triclinic Ta<sub>10</sub>Nb<sub>3</sub> (P-1, #2)
functional: HSE06 hybrid DFT
calculated energy gap: 0.0 eV

orthorhombic La<sub>2</sub>NiSb (Pnma, #62)
functional: r2SCAN meta-GGA
lattice constant a: 8.272 Å
lattice constant b: 4.591 Å
lattice constant c: 11.74 Å
calculated density: 6.825 g/cm^3
mean nearest-neighbour distance: 2.722 Å
smallest interatomic separation: 2.578 Å
observed: a = 8.256, b = 4.522, c = 11.955 Å (powder and single-crystal X-ray diffraction, on the paper's own axes)

tetragonal MgY<sub>2</sub> (P4/mmm, #123), Zr at the Y position (Zr<sub>Y</sub>) (13-fold site), 1 of 16 replaced
functional: optB88-vdW
remark: doubtful: it includes the strain energy of another functional's geometry
ΔE<sub>sub</sub>: 0.5 eV

monoclinic Ti<sub>2</sub>Ru<sub>3</sub>Ni<sub>2</sub>Al<sub>3</sub> (C2/m, #12), (110) slab, d<sub>slab</sub> = 8.0 Å
functional: DFT (PBEsol)
E<sub>vac</sub> − E<sub>F</sub>: 4.5 eV

orthorhombic CdZnSSe (Pmn2<sub>1</sub>, #31), (110) slab, d<sub>slab</sub> = 14.0 Å
functional: PBEsol+D3
conduction band minimum below the vacuum level: 4.1 eV

trigonal Nb<sub>6</sub>CN<sub>2</sub> (P-31m, #162)
functional: r2SCAN meta-GGA
density of electronic states g(E) within roughly 0.2 eV on either side of the Fermi level: 0.336 states/eV per atom

rhombohedral TiTaCN (R3m, #160), neutral C-site vacancy (V<sub>C</sub>), supercell of 28 atoms
functional: rSCAN
density of electronic states g(E) within roughly 0.4 eV on either side of the Fermi level: 0.373 states/eV per atom

tetragonal Pd<sub>2</sub>AgGa (P4/mmm, #123), (110) slab, d<sub>slab</sub> = 4.1 Å
functional: DFT (PBEsol)
remark: doubtful
density of electronic states g(E) within roughly 0.2 eV on either side of the Fermi level: 0.493 states/eV per atom

open-framework Si (Si24) (Cmcm), Be substituting for Si (site 2 of 3), 1.67% Be
functional: DFT (PBEsol)
remark: doubtful
net spin magnetization integrated over the cell: 0.245 μB
highest spin magnetic moment among all atomic sites: 0.023 μB

orthorhombic BaSrPt<sub>4</sub>GeSb<sub>3</sub> (I2<sub>1</sub>2<sub>1</sub>2<sub>1</sub>, #24)
functional: DFT (PBEsol)
density of electronic states g(E) within roughly 0.4 eV on either side of the Fermi level: 0.482 states/eV per atom

monoclinic CuWO<sub>4</sub> (P2<sub>1</sub>/c, #14), Ta at the W position (Ta<sub>W</sub>), 1 of 4 replaced
functional: r²SCAN+D3(BJ)
remark: not the ground state
net spin magnetization integrated over the cell: 4.996 μB
highest spin magnetic moment among all atomic sites: 0.943 μB

tetragonal Pd<sub>2</sub>Ni (I4/mmm, #139), (100) slab, d<sub>slab</sub> = 6.8 Å
functional: r2SCAN meta-GGA
calculated energy gap: 0.0 eV

monoclinic Ta<sub>2</sub>Mn<sub>2</sub>NbNi (C2/m, #12)
functional: r2SCAN meta-GGA
density of electronic states g(E) within roughly 0.4 eV on either side of the Fermi level: 1.015 states/eV per atom
alloy formation enthalpy from the R-3m parent compounds Ta<sub>2</sub>Nb<sub>3</sub>Ni and Ta<sub>2</sub>Mn<sub>3</sub>Ni: 40.89 meV/atom

orthorhombic K<sub>2</sub>TlCl<sub>3</sub> (Immm, #71), (001) slab, d<sub>slab</sub> = 20.0 Å
functional: DFT (PBEsol)
VBM depth below vacuum: 4.9 eV

Cd2SnSe4 (I-4), Al substituting for Sn, 1 in 5
functional: r2SCAN meta-GGA
lattice constant a: 5.833 Å
lattice constant c: 11.74 Å
average nearest-neighbor distance at the 4-coordinate dopant site: 2.405 Å
atomic volume change ΔΩ/Ω<sub>0</sub>: -1.660 %

BeCdSSe (P3m1), (11-20) surface, 5.7 Å film
functional: PET-OMAD-S (machine-learned potential)
surface energy γ: 0.2 J/m2

orthorhombic ordered In<sub>0.5</sub>Ga<sub>0.5</sub>As (Pmm2, #25), S at the As position (S<sub>As</sub>) (next to 3 Ga and 1 In), 1 of 12 replaced
functional: HSE06 hybrid DFT
calculated HOMO-LUMO gap: 0.000 eV

rhombohedral TaNb<sub>2</sub>WC<sub>4</sub> (R3m, #160), (11-20) slab, d<sub>slab</sub> = 7.8 Å
functional: DFT (PBEsol)
calculated energy gap: 0.0 eV

monoclinic UAg<sub>2</sub>Tl<sub>2</sub>Se<sub>4</sub> (C2/m, #12), (010) slab, d<sub>slab</sub> = 4.2 Å
functional: HSE06 hybrid DFT
calculated energy gap: 2.3 eV

rhombohedral Ta<sub>2</sub>V<sub>3</sub>Mo (R-3m, #166), neutral antisite Ta on the vanadium sublattice (Ta<sub>V</sub>), pure-element reservoirs, 24-atom supercell
functional: DFT (PBEsol)
formation energy E<sub>f</sub>: 0.5 eV

monoclinic Ba<sub>2</sub>HfZr<sub>2</sub>O<sub>8</sub> (C2/m, #12)
functional: DFT (PBEsol)
Hill shear modulus: 41.46 GPa
VRH Young's modulus: 110.5 GPa
alloy formation enthalpy from the C2/m parent compounds Ba<sub>2</sub>Hf<sub>3</sub>O<sub>8</sub> and Ba<sub>2</sub>Zr<sub>3</sub>O<sub>8</sub>: -3.662 meV/atom
Poisson's ratio (Voigt–Reuss–Hill average): 0.333
longitudinal wave velocity of the polycrystalline aggregate: 5.246 km/s
S-wave velocity of the polycrystalline material: 2.623 km/s

tetragonal Pt<sub>3</sub>Cu<sub>2</sub> (P4/m, #83), (110) slab, d<sub>slab</sub> = 17.2 Å
functional: r²SCAN+SOC
remark: doubtful: it includes the strain energy of another functional's geometry
surface energy γ: 2.1 J/m2

MnAu5Zn2 (Pbam), neutral Au vacancy (site 1 of 3), 32-atom cell
functional: r²SCAN+rVV10
density of electronic states g(E) within roughly 0.4 eV on either side of the Fermi level: 0.322 states/eV per atom
spin polarization P close to the Fermi level: -11.33 %
net spin magnetization integrated over the cell: 17.28 μB
highest spin magnetic moment among all atomic sites: 4.302 μB

powellite (CaMoO<sub>4</sub>)
functional: WC
calculated maximum gap around the Fermi energy: 3.306 eV
calculated HOMO-LUMO gap: 3.306 eV
observed: band gap 4.76 eV (single crystal, optical absorption edge)

hexagonal K<sub>2</sub>NaBi (P6<sub>3</sub>/mmc, #194), (10-10) slab, d<sub>slab</sub> = 14.8 Å
functional: r²SCAN+SOC
remark: doubtful: it includes the strain energy of another functional's geometry
surface energy γ: 0.5 J/m2

Ti2NiP (P21/m)
functional: MACE-MPA-0 (machine-learned potential)
incompressibility: 155 GPa

Mg2Pt5Sb (Pbam), neutral Mg-on-Sb antisite, 32-atom cell, from the pure elements
functional: MS-B86bl
remark: doubtful: it includes the strain energy of another functional's geometry
formation energy E<sub>f</sub>: -0.9 eV

orthorhombic Sc<sub>4</sub>CS<sub>3</sub> (Cmmm, #65)
functional: HISS
average volume per atom: 16 Å^3/atom

CaZnIn5 (P4/mmm), Pb substituting for In (12-fold site), 1 in 20
functional: optB88-vdW
density of electronic states g(E) within roughly 0.4 eV on either side of the Fermi level: 0.419 states/eV per atom

trigonal ordered Zr<sub>0.25</sub>Ti<sub>0.75</sub>V<sub>2</sub> (P3m1, #156), Hf at the vanadium position (Hf<sub>V</sub>) (site 1 of 4), 1 of 24 replaced
functional: r²SCAN+rVV10
density of electronic states g(E) within roughly 0.4 eV on either side of the Fermi level: 1.707 states/eV per atom

tetragonal Cr<sub>2</sub>Pd<sub>9</sub>Sb (P4/mmm, #123), neutral C interstitial (C<sub>i</sub>), supercell of 24 atoms
functional: r2SCAN meta-GGA
density of electronic states g(E) within roughly 0.4 eV on either side of the Fermi level: 0.734 states/eV per atom
spin polarization P close to the Fermi level: 50.32 %
net spin magnetization integrated over the cell: 14.33 μB
highest spin magnetic moment among all atomic sites: 3.594 μB

HfIn<sub>2</sub>, slab cut parallel to the (001) plane, thickness: approx. 13 Å
functional: N12
E<sub>vac</sub> − E<sub>F</sub>: 3.6 eV